post-perovskite CaIrO3 by HSE06 -> theoretical lowest direct bandgap 1.51 eV
Si by PBE0 -> optical dielectric constant 10.9 [observed: electronic permittivity = 12]